Calculated properties

r²SCAN+rVV10 predicts that SnVF₈ (Cmmm, #65) has a volume per atom of 12.2 A^3/atom.
r²SCAN predicts that CsHgGaSn (Pnma, #62) has a volume per atom of 37.9 A^3/atom.
r²SCAN predicts that Rh₂PbBi (P-6m2, #187) has a total magnetic moment per atom of 0.00 μ_B/atom.
r²SCAN gives K9Te (P4/nmm) a calculated density of 1.16 g/cm3, an energy above the lowest-energy combination of other phases of 44 meV/atom, an E_coh of 1.32 eV/atom and an electronic density of states at the Fermi level N(EF) of 0.54 per eV per atom.
optB86b-vdW predicts that rock-salt tin(II) selenide has an enthalpy of formation of -0.46 eV/atom. In the lab, SnSe (Pnma) shows a formation enthalpy of -89.96 kJ/mol.
PBE predicts that Pd4Se (P-421c) has a volume per atom of 16.2 A^3/atom.
HSE06 gives ScAlCO (P6₃mc, #186) a calculated Eg (direct) of 3.46 eV.
r²SCAN gives LaRh₃Pt₂ (P6/mmm, #191) an enthalpy of formation of -0.57 eV/atom.
r²SCAN gives VFe₂Al₅ (I4/mmm, #139) an enthalpy of formation of -0.24 eV/atom.
r²SCAN+U predicts that Sr₂FeAuO₆ (C2/m, #12) has an enthalpy of formation of -1.84 eV/atom.
r²SCAN gives Tl₂ThF₆ (P-62m, #189) a total magnetic moment per atom of 0.00 μ_B/atom.
r²SCAN+U gives Cs₂CrF₄ (Cmce, #64) a volume per atom of 20.2 A^3/atom.
r²SCAN+rVV10 predicts that AgMgScS₃ (Imm2, #44) has a shear modulus G of 39 GPa and a Young's modulus of 100 GPa.
r²SCAN gives CsNaBe₂F₆ (P2₁, #4) a volume per atom of 15.7 A^3/atom.
PBE predicts that TbAuGe (P6₃mc, #186) has a bulk modulus of 93 GPa.
PBE gives La2MgSnO6 (P21/c) a volume per atom of 13.4 A^3/atom.